DFT results

Within DFT (r2SCAN), trigonal InAlSb2 (space group P3m1, #156) (under uniaxial strain of +0.75% in the [11-20] direction) is found to have an average volume per atom of 32 Å³ per atom.
Within mBJ, tetragonal Ba2PbSn3O9 (space group P4/mmm, #123) (at a pressure of 5 GPa) (remark: doubtful) is found to have a hole effective mass (harmonic mean over directions) of 1.605 m_e.
Within PET-OMAD-S (machine-learned potential), hexagonal HgBeS2 (space group P63mc, #186) is found to have a bulk modulus B of 68 GPa.
Within DFT (PBE), δ-molybdenum mononitride (space group P63mc, #186) (under uniaxial strain of -1% in the [0001] direction) is found to have a strain averaged over the two transverse directions of 0.324 %.
Within DFT (PBEsol), tetragonal MnFeCo2 (space group P4mm, #99) (under uniaxial strain of +0.5% in the [100] direction) (remark: doubtful) is found to have a calculated band gap of 0.0 eV.
Within revPBE, orthorhombic Sr2OCl2 (space group Cmmm, #65) (at a pressure of 3 GPa) is found to have an average electron effective mass of 0.68 m_e.
trigonal Ga4SeS3 (space group P3m1, #156) was studied in PBE+D3(BJ), where its average volume per atom equals 22 Å³ per atom.
Within DFT (PBE), orthorhombic TiTaNbCo9 (space group Amm2, #38) ([001] axis strained by -4.5%, remaining dimensions unchanged) is found to have an E(ε) − E(0) of 21.55 meV/atom and a uniaxial tensile stress (negative in compression) of -19.51 GPa.
Within PBE+D3(BJ), trigonal ScVCl6 (space group P-31m, #162) is found to have a ΔH_f of -1.7 eV/atom.
A sheet of VWSe4 was studied in DFT (PBEsol), where its magnetization M equals 0.1 Bohr magnetons per atom.
Within DFT (PBEsol), orthorhombic ZrRuSi2 (space group Pmc21, #26) is found to have a ΔH_f of -0.6 eV/atom.
Within PET-OMAD-S (machine-learned potential), monoclinic W7Mo (space group C2/m, #12) ((001) in-plane biaxial strain of -1.2%) is found to have an E(ε) − E(0) of 6.647 meV/atom and an average in-plane stress (tensile positive) of -5.693 GPa.
Within DFT (PBE), monoclinic ScYAl2N4 (space group Pm, #6) is found to have a mean Y-site bond distance (CN = 4) of 2.202 Å.
hexagonal ZrSSe (space group P63mc, #186) was studied in LDA+SOC, where its average volume per atom equals 22 Å³ per atom.
tetragonal FePt2Ni (space group P4/mmm, #123) was studied in DFT (PBEsol), where its density of states N(E) averaged over approximately E_F ± 0.2 eV equals 0.850 states/eV per atom, its mean Fermi velocity ⟨v_F⟩ equals 3.219 10⁵ m/s, its spin polarization around the Fermi energy equals -52.43 % and its largest single-site spin moment (m_max) equals 3.139 Bohr magnetons.
Within r²SCAN+rVV10, WMoO6 (space group Pmn21) (+2% biaxial strain in the (010) plane, other dimensions held) is found to have a hole effective mass (harmonic mean over directions) of 1.912 m_e, an E(ε) − E(0) of 9.338 meV/atom and an average in-plane stress (tensile positive) of 6.139 GPa.
Within GW (G₀W₀@PBE), InGaAl2O6 (space group R3) is found to have a calculated band gap of 4.8 eV.
Within PBE+D3(BJ), trigonal Hf3S5Se (space group P3m1, #156) is found to have an average electron effective mass of 0.55 m_e.
Within SCAN, tetragonal Ga2AsBi (space group P-4m2, #115) (at a pressure of 0.5 GPa) is found to have a calculated band gap of 0.0 eV.
Within PBE+D3(BJ), tetragonal copper(II) selenide (CuSe) (space group P4/nmm, #129) (under uniaxial strain of -1.5% in the [100] direction) is found to have a density of states N(E) averaged over approximately E_F ± 0.2 eV of 0.672 states/eV per atom, a mean Fermi velocity ⟨v_F⟩ of 4.776 10⁵ m/s, an E(ε) − E(0) of 0.949 meV/atom and a uniaxial tensile stress (negative in compression) of -0.939 GPa.
trigonal Mg2ZnO3 (space group P-3m1, #164) (under uniaxial strain of +2% in the [0001] direction) was studied in GW (G₀W₀@PBE), where its calculated minimum vertical band gap equals 4.757 eV.
When unstrained KNbO3 (Amm2) is measured, the electronic permittivity is 4.5 (single crystal, at 1060 nm, square of refractive index at 1.06 um) and the refractive index is 2.3. When unstrained KNbO3 (orthorhombic, Amm2) is measured, the size of the birefringence is 0.1323 (single crystal, at 1064 nm). Within DFT (PBE), tetragonal potassium niobate (KNbO3) (space group P4mm, #99) (+2.25% biaxial strain in (001), no Poisson relaxation) is found to have an ε_∞ (isotropic average) of 6.078, a long-wavelength refractive index n_∞ averaged over polarisation directions of 2.465 and a refractive index difference n_e − n_o of -0.141.
monoclinic Mo4Nb2N3 (space group C2/m, #12) was studied in SCAN, where its density of states N(E) averaged over approximately E_F ± 0.2 eV equals 0.566 states/eV per atom.
Within MACE-MPA-0 (machine-learned potential), monoclinic Ru2Ni (space group C2/m, #12) ((001) in-plane biaxial strain of -0.5%) is found to have an average volume per atom of 13 Å³ per atom.
ilmenite-type magnesium metastannate was studied in DFT (PBEsol), where its ΔH_f equals -2.2 eV/atom.
In the lab, CsSbF6 (R-3) shows a volume of 18.62 Å³/atom (diffraction). Within DFT-LDA, rhombohedral cesium hexafluoroantimonate (CsSbF6) (space group R-3, #148) is found to have an average volume per atom of 16 Å³ per atom.
Within DFT (PBEsol), trigonal Mo2SSe2Te (space group P3m1, #156) is found to have an average electron effective mass of 0.57 m_e.
Within DFT (PBE), cubic Cs2InScBr6 (space group Fm-3m, #225) is found to have a VRH Poisson's ratio of 0.372.
tetragonal Hf4Ni3P8 (space group P-4m2, #115) (lattice fixed to that of Ti4Ni3P8) was studied in DFT (PBE), where its density of states N(E) averaged over approximately E_F ± 0.4 eV equals 0.349 states/eV per atom.
orthorhombic Ba3Ti2PbO9 (space group Cmmm, #65) was studied in r²SCAN+rVV10, where its calculated minimum vertical band gap equals 2.142 eV.
δ-niobium dihydride was studied in WC, where its density of states N(E) averaged over approximately E_F ± 0.2 eV equals 0.332 states/eV per atom and its mean Fermi velocity ⟨v_F⟩ equals 5.434 10⁵ m/s.
orthorhombic TiTaO4 (space group Cmc21, #36) was studied in SevenNet-l3i5 (machine-learned potential), where its average volume per atom equals 13 Å³ per atom.